When La2YNi2B2N3 (I4/mmm) is calculated with PBEsol, the bulk modulus K is 168 GPa. When the (101) surface plane of SrNi2Si2 (I4/mmm) (d_slab = 11.2 Å) is calculated with PBEsol, the surface energy per unit area is 1.4 J/m2. We ran r2SCAN on the (11-20) surface plane of BaLa2Co (P-3m1) (d_slab = 8.1 Å) and found that its mean distance to the closest neighbouring atom is 2.913 Å, its film thickness (nucleus to nucleus) is 7.453 Å and its minimum interatomic distance is 2.470 Å. We ran optB88-vdW on the (100) surface plane of La4HfAs5 (I4) (d_slab = 9.4 Å) and found that its work function is 3.0 eV. When a neutral H interstitial in Fe2Ni9Cu (P4/mmm) (48-atom cell, from the pure elements) is calculated with r2SCAN (remark: doubtful: it includes the strain energy of another functional's geometry), the formation energy is 0.1 eV. We ran HSE06 on a free-standing 2D crystal of CuAsO2 and found that its EA is 1.9 eV. When Ni4Co2AuIn3 (Pm) is calculated with r2SCAN, the DOS near EF (about ±0.4 eV) is 0.654 states/eV per atom, the spin polarization ratio near the Fermi energy is -31.08 %, the largest atomic spin magnetic moment is 2.128 Bohr magnetons and the excess enthalpy over a mechanical mixture of P2/m Ni4Au3In3 and P2/m Ni4Co3In3 is -10.04 meV atom⁻¹. We ran HSE06 on Ba5Ga (P4/mmm) and found that its DOS near EF (about ±0.4 eV) is 1.172 states/eV per atom. We ran MS1 on a substitutional oxygen impurity at the nitrogen site (O_N) in Ba3CrN3 (P63/m) (1 in every 12 substituted) (remark: doubtful: it includes the strain energy of another functional's geometry) and found that its substitution energy E_sub is -2.8 eV. When Cs8Ag3AuBi4 (C2/m) is calculated with r2SCAN, the average bond length from Au to its 2 closest atoms is 2.760 Å and the average bond length from Ag to its 2 closest atoms is 2.772 Å. We ran BEEF-vdW on the (010) surface of Ba4TeI4 (C2/m) (9.7 Å film) and found that its work function is 2.6 eV. When the (110) surface of Y4TaN5 (I4) (10.5 Å film) is calculated with HSE06, the calculated bandgap is 0.0 eV. We ran LDA on a substitutional niobium impurity at the molybdenum site (Nb_Mo) in Mo2CSi (P-6m2) (1 in every 18 substituted) and found that its DOS near EF (about ±0.4 eV) is 0.528 states/eV per atom. When the (110) surface plane of HfAuAg (P4/mmm) (d_slab = 9.9 Å) is calculated with vdW-DF (remark: doubtful: it includes the strain energy of another functional's geometry), the surface energy per unit area is 1.2 J/m2. We ran HSE06 on a substitutional hafnium impurity at the scandium site (Hf_Sc) in SrMgSc2Au4 (R-3m) (1 in every 8 substituted) and found that its DOS near EF (about ±0.4 eV) is 0.498 states/eV per atom. We ran PBEsol on the (100) surface plane of HfFeNiSi2 (I-4m2) (d_slab = 3.7 Å) and found that its surface energy per unit area is 2.4 J/m2. When a substitutional zirconium impurity at the hafnium site (Zr_Hf) in Hf2Zn (I4/mmm) (1 in every 18 substituted) is calculated with r2SCAN, the DOS near EF (about ±0.4 eV) is 0.640 states/eV per atom. We ran HSE06 on the (110) surface plane of MgNbZn2 (P4/mmm) (d_slab = 6.2 Å) and found that its calculated bandgap is 0.0 eV. When a neutral indium-on-antimony antisite defect (In_Sb) (site 3 of 5) in InSb5Te9 (P3m1) (45-atom supercell, referenced to the pure elements) is calculated with LDA (remark: doubtful: it includes the strain energy of another functional's geometry), the formation energy is -0.2 eV. When Cu3SnO4 (I4mm) is calculated with r2SCAN+D3(BJ), the volumetric mass density is 5.501 g/cc, the mean distance to the closest neighbouring atom is 1.978 Å, the unit cell dimension a is 5.463 Å, the c lattice constant is 7.551 Å, the average bond length from Sn to its 4 closest atoms is 2.175 Å and the average bond length from Cu to its 4 closest atoms is 1.952 Å. When Sr2AlGaP4O16 (C2/m) is calculated with SevenNet-0 (machine-learned potential), the formation energy from the elements is -2.4 eV per atom. When a neutral barium vacancy (V_Ba) (next to 8 Ba) in Ba5Ca (P4/mmm) (24 atoms/cell) is calculated with PBEsol, the DOS near EF (about ±0.4 eV) is 1.601 states/eV per atom. We ran GAM on the (010) surface plane of Ni3AgSn2Sb (Cm) (d_slab = 4.1 Å) and found that its work function is 4.2 eV. When a neutral copper interstitial (Cu_i) in La3MoO6 (R-3) (40 atoms/cell) is calculated with HSE06 (remark: not the ground state; doubtful: two programs disagree under PBEsol), the net μ_spin per cell is 11 Bohr magnetons. When the (11-20) surface plane of Ir2Co3Ag (P3m1) (d_slab = 4.0 Å) is calculated with HSE06, the work function is 4.5 eV. When a free-standing 2D crystal of SnS (Cmc21) (2L) is calculated with HSE06, the calculated lowest direct bandgap is 2.062 eV. In the lab, bulk SnS (orthorhombic layered, Pnma) shows a smallest direct gap of 1.33 eV (single crystal, 300 K, spectroscopic ellipsometry). We ran optB86b-vdW on the (100) surface of AgBGeO4 (I-4) (9.7 Å film) and found that its EA is 4.0 eV. We ran HSE06 on LiBaSr3Bi3O12 (R-3m) and found that its formation energy from the elements is -1.8 eV per atom. When Ca4Cd2AsPSb2 (Cm) is calculated with r2SCAN, the volumetric mass density is 4.423 g/cc, the mean distance to the closest neighbouring atom is 2.818 Å, the unit cell dimension a is 16.45 Å, the cell parameter along the b axis is 4.405 Å, the c lattice constant is 7.615 Å and the ∠(a, c) of the conventional cell is 90.14 °. We ran rVV10 on a substitutional iron impurity at the zinc site (Fe_Zn) (site 3 of 4) in MgZn2O3 (Amm2) (1 in every 8 substituted) and found that its substitution energy E_sub is 1.3 eV. When the (010) surface plane of Zr5NbC6 (C2/m) (d_slab = 4.9 Å) is calculated with HSE06, the DOS near EF (about ±0.2 eV) is 0.330 states/eV per atom. We ran HSE06 on K2RbTlCd2Si2S8 (P222) and found that its formation energy from the elements is -0.9 eV per atom.